DFT results

* ordered Mg₀.₅Hg₀.₅S (I4̄2d, No. 122): r²SCAN-L calculated E_g^dir 1.502 eV
* β-TeO₃, at 6 GPa: sX-LDA calculated E_g^dir 3.127 eV
* Ba3 Lu4 O9 (R3, No. 146), -2.4% biaxial strain in the (10-10) plane: HSE06 calculated E_g^dir 5.095 eV; vs experimental value: unstrained Ba3 Lu4 O9 (R3): band gap 5.64 eV (powder, diffuse reflectance)
* Bi1 Ir2 Sb1 Zr2 (P4̄m2, No. 115): HSE06 calculated E_g^dir 1.733 eV
* Ag1 Lu1 Se2 (P2/m, No. 10): RS-DDH calculated E_g^dir 2.316 eV
* Ge1 In1 Na1 O4 (I4̄, No. 82): SCAN+rVV10 calculated E_g^dir 3.019 eV
* Cd1 Hg1 Se1 Te3 Zn2 (Cm, No. 8): HSE06 calculated E_g^dir 1.133 eV
* ScAl3N4 (Amm2), +1% biaxial strain in the (010) plane: WC calculated E_g^dir 3.093 eV
* In2 N3 Sc1 (P3̄m1, No. 164), -0.5% biaxial strain in the (0001) plane: GW (G0W0@HSE06) calculated E_g^dir 2.292 eV
* O3 W1 (P4̄2₁m, No. 113), -1.5% biaxial strain in the (001) plane: HSE06 calculated E_g^dir 2.163 eV; vs experimental value: unstrained O3 W1 (P21/c): smallest direct gap 3.5 eV (direct optical gap, photoelectrochemical)
* Pb3 Se1 Sn2 Te4 (I4mm, No. 107), +2.4% uniaxial strain along [100]: MS-B86bl calculated E_g^dir 0.385 eV
* Ga3 O14 Si2 Ta1 Zn3 (P321, No. 150): DSH+SOC calculated E_g^dir 6.124 eV
* Ba2 La1 O6 Ta1 (R3̄, No. 148), +1.6% uniaxial strain along [1-100]: r2SCAN (remark: doubtful: the cells may differ in a second way, such as a distortion that only some of them made, so their differences needn't come from the stated change) calculated E_g^dir 4.226 eV
* Ag2 Cd1 Se3 Si1 Te1 (Cm, No. 8), +1.5% biaxial strain in the (100) plane: HSE06 calculated E_g^dir 1.247 eV, elastic strain energy 2.862 meV per atom, ⟨σ_∥⟩ (tension positive) 1.118 GPa
* H2 Hf1 Se1 (I4mm, No. 107): HSE06 calculated E_g^dir 2.070 eV
* CsCdSb (P63/mmc): LC-ωPBE calculated E_g^dir 4.857 eV